MACE-MPA-0+D3(BJ) (machine-learned potential) predicts that Hg substituting for Li in LiGaS2 (space group R3m) (1 in 7) has a substitution energy E_sub of 2.2 eV.

DFT-PBEsol predicts that a (100) slab of tetragonal Pt2Si (platinum silicide) (space group I4/mmm, #139) (5.9 Å slab) has a surface energy of 1.8 J m⁻².

DFT-PBEsol gives a H_i[0] center in rhombohedral ordered RuGe0.25Si0.75 (space group R3, #146) (supercell of 32 atoms) a maximum change in position of a host atom of 0.100 Å.

DFT-PBEsol gives a (010) slab of orthorhombic In2AlN3 (indium aluminum nitride) (space group Imm2, #44) (10.2 Å slab) an average nearest-neighbor distance of 1.966 Å, an extent of the slab's atomic coordinates along the surface normal of 8.289 Å and a shortest interatomic distance of 1.876 Å.

SevenNet-l3i5 (machine-learned potential) predicts that a Si_P center in trigonal TiPBr (space group P3m1, #156) (on 1 of 9 sublattice sites) (remark: doubtful: it includes the strain energy of another functional's geometry) has a substitution energy E_sub of 1.5 eV.

DFT (LDA) gives rhombohedral Hg2AsI(11-20) (space group R3m, #160) (6.7 Å slab) a surface energy of 0.2 J m⁻².

rVV10 predicts that a sheet of GeBi2Te4 (space group R-3m) (2 layers) has a cleaving energy of 0.4 J m⁻².

DFT-HSE06 predicts that a (100)-oriented slab of ordered AlP0.6As0.4 (t_film ≈ 8 Å, surface ∥ parent {110}_cubic, outermost As → N) has an E_vac − E_CBM of 3.6 eV.

DFT (LDA) gives Si-III(001) (6.7 Å layer with hydrogen surface passivation) an E_vac − E_CBM of 3.6 eV.

DFT-PBE gives a V_Ge[0] center in orthorhombic GeSi2N4 (space group Imma, #74) (supercell of 56 atoms) a net spin magnetisation per cell of 3.952 μB and a maximum site-projected spin moment of 0.391 μB.

DFT (LDA) gives a sheet of alpha-GeSe (space group Pnma) (4 layers) an E_vac − E_CBM of 3.9 eV. When GeSe (Pnma) is measured, the electron affinity is 4.27 eV (ionisation energy less the band gap).

DFT-PBEsol predicts that alpha-CdSO4(100) (16.3 Å slab) has an average nearest-neighbor distance of 1.609 Å, an extent of the slab's atomic coordinates along the surface normal of 15.40 Å and a shortest interatomic distance of 1.472 Å.

DFT-PBE gives a V_Zr[0] center in cubic ordered Zr0.75Ti0.25N (space group Pm-3m, #221) (32-atom host supercell, chemical potentials taken from the elemental phases) a formation energy E_f of 3.4 eV.

PET-MAD-S 1.6+D3(BJ) (machine-learned potential) gives monoclinic ZrI4 (zirconium iodide) (space group P2/c, #13) an E_form of -1.4 eV/atom. In experiments on ZrI4 (cubic, Pa-3), the formation enthalpy is -488.7 kJ/mol (298 K).

r2SCAN+D3(BJ)-ATM predicts that an isolated sheet of monoclinic MgSn3O4 (magnesium tin oxide) (space group Cm, #8) (2L) (remark: doubtful) has a work function Φ of 2.9 eV.

DFT-HSE06 predicts that a neutral Ge interstitial in Ge4Si (space group Imm2) (30-atom cell) (remark: doubtful: the step to a band edge, which was taken from another method's bands, may not hold here) has a computed electronic gap between occupied and empty levels of 0.081 eV.

AM05 predicts that Cd substituting for Li in LiAuSn2 (space group P-3m1) (1 in 9) (remark: doubtful: it includes the strain energy of another functional's geometry) has a substitution energy E_sub of 0.7 eV.

DFT-HSE06 gives a (110) slab of AlSb (aluminum antimonide) (17.6 Å slab) a computed direct band gap of 1.950 eV. Measurements on bulk AlSb (F-43m) find a smallest direct gap of 2.3 eV (300 K).

PBE+D3(BJ) gives a V_Ga[0] center in rhombohedral InGaO3 (indium gallium oxide) (space group R3c, #161) (40-atom host supercell, chemical potentials taken from the elemental phases) (remark: doubtful: it includes the strain energy of another functional's geometry) a formation energy E_f of 8.7 eV.

r2SCAN+rVV10 gives trigonal GeBi2Sb2Te7 (space group P3m1, #156) a computed maximum gap around the Fermi energy of 0.422 eV and a computed electronic gap between occupied and empty levels of 0.422 eV.

PBE+D3(BJ) predicts that an isolated sheet of monoclinic TiSnSe4 (titanium tin selenide) (space group P2/m, #10) (4L) has a work function Φ of 5.7 eV.

DFT-r2SCAN gives a Cu_Al[0] center in rhombohedral intermetallic AlCu (space group R-3m, #166) (supercell of 32 atoms, under copper-rich conditions) (remark: doubtful: it includes the strain energy of another functional's geometry) a formation energy E_f of -0.1 eV.

DFT-PBE gives a V_C[0] center (site 1 of 3) in monoclinic ordered Zr0.6Ti0.4C (space group C2/m, #12) (30-atom host supercell, chemical potentials taken from the elemental phases) a formation energy E_f of 0.5 eV.

DFT (LDA) predicts that a Nb_Hf center in trigonal MoHfCO (space group P3m1, #156) (11.1% Nb-doped) has a unit-cell parameter a of 2.939 Å, a c-axis length of 5.825 Å, a mean distance between the dopant and its 6 nearest neighbours of 2.279 Å and a relative variation of the volume per atom of -0.443 %.